Simulation summary

Formula & Symmetry & experiment & Functional & Result \\
\hline
Pb2CuNpO6 & C2/m, No. 12 & - & DFT-r2SCAN & electron effective mass along c 2.8 m_0; conduction-band effective mass along b 3.2 m_0 \\
Ruddlesden–Popper antiperovskite Li7O2Br3 & - & - & DFT-r2SCAN & valence-band separation Ev1 − Ev2 0.00 eV \\
natrolite (Na2Al2Si3O10·2H2O) & - & - & DFT-r2SCAN & number of electrons in occupied 2p states per O atom 5.2; oxygen 2p band centre (filled states only, valence band top at zero) -2.59 eV \\
cubic scandium fluoride & - & - & GW (G0W0 from r2SCAN) & calculated E_gap 11.70 eV \\
RbInH4 & I4_1/a, No. 88 & - & r2SCAN shifted to the HSE06 gap & refractive index for 589 nm light polarised normal to the c axis 1.72; refractive index along the c axis at 589 nm 1.71 \\
SrSb3 & C2/m, No. 12 & - & r2SCAN+rVV10 & imaginary dielectric function ε2 (interband only) at 0.5 eV 7.9; imaginary dielectric function ε2 (interband only) at 0.75 eV 8.7; imaginary dielectric function ε2 (interband only) at 1 eV 7.6; imaginary dielectric function ε2 (interband only) at 1.25 eV 9.3; imaginary dielectric function ε2 (interband only) at 1.5 eV 13; imaginary dielectric function ε2 (interband only) at 2 eV 19 \\
CaMn4O8 & C2/m, No. 12 & - & r2SCAN+U & Pugh's ratio B/G 1.70; longitudinal wave speed cL 6.35 km s⁻¹; S-wave velocity VS 3.65 km s⁻¹; mean sound speed 4.05 km s⁻¹; T_Debye 512 K; κL,min 1.4 W/m·K \\
Zr4AuN2 & Cmcm, No. 63 & - & DFT-r2SCAN & shear modulus μ 94.5 GPa; modulus of elasticity 242 GPa; Poisson ratio (ν) 0.28; ρ_calc 8.72 g/cm3; bulk modulus B 186 GPa; universal anisotropy index (5G_V/GR + KV/KR − 6) 0.21 \\
Y4PtS2 & Cmcm, No. 63 & - & DFT-r2SCAN & Vzz at the S nucleus -0.23 ×10²¹ V/m²; quadrupole asymmetry parameter for sulfur 0.08; unsigned quadrupole coupling constant (QCC) of S 0.393 MHz; position of the highest-frequency peak in the sulfur NQR spectrum 0.197 MHz \\
Na2Cr2SnS6 & C2/m, No. 12 & - & DFT-HSE06 & calculated E_gap 2.58 eV \\
CuHg(SeO3)2 & P2_1/c, No. 14 & volume = 14.51 Å³/atom (293 K, diffraction) & DFT-r2SCAN & mean atomic volume 14.8 Å³ per atom \\
BaAgAl6 & P4/mmm, No. 123 & - & DFT-r2SCAN & mean atomic volume 21.5 Å³ per atom \\